{"compound": "Pb3 Sn1 Te4", "space_group": "Cmmm", "method": "WC", "calculated direct band gap [eV]": 0.360}
{"compound": "W3MoO12", "space_group": "I4mm", "system": "at 12 GPa", "method": "r2SCAN", "remark": "doubtful", "harmonic mean of the directional hole effective masses [mₑ]": 1.570}
{"compound": "As2 In3 P1", "space_group": "I-4m2", "method": "r2SCAN", "electron effective mass m* [mₑ]": 0.03}
{"compound": "Ga1 Ge1 Mn1", "space_group": "P4/nmm", "system": "under biaxial strain of +2% in the (001) plane, other dimensions fixed", "method": "r2SCAN", "total magnetic moment per atom [Bohr magnetons per atom]": 0.9, "experiment": "unstrained Ga1 Ge1 Mn1 (P4/nmm): saturation moment per atom = 0.5533 μB (4.2 K, saturation magnetization)"}
{"compound": "C6H8Al2O4", "space_group": "P-1", "method": "SevenNet-l3i5+D3(BJ) (machine-learned potential)", "mean atomic volume [Å3/atom]": 10}
{"compound": "Mg2Zn2SeTe3", "space_group": "P3m1", "method": "PBEsol", "mean atomic volume [Å3/atom]": 29}
{"compound": "Au1 Ba2 Ir1", "space_group": "R3m", "method": "M06-SX", "remark": "doubtful: the average over energy may be far from the value at the Fermi level itself, and can even change the other way", "DOS near EF (about ±0.2 eV) [states/eV per atom]": 0.366}
{"compound": "ScTi3Bi2P2", "space_group": "P3m1", "method": "PET-MAD-S 1.6 (machine-learned potential)", "remark": "without LO-TO splitting", "highest optical phonon frequency at Γ [1/cm]": 391}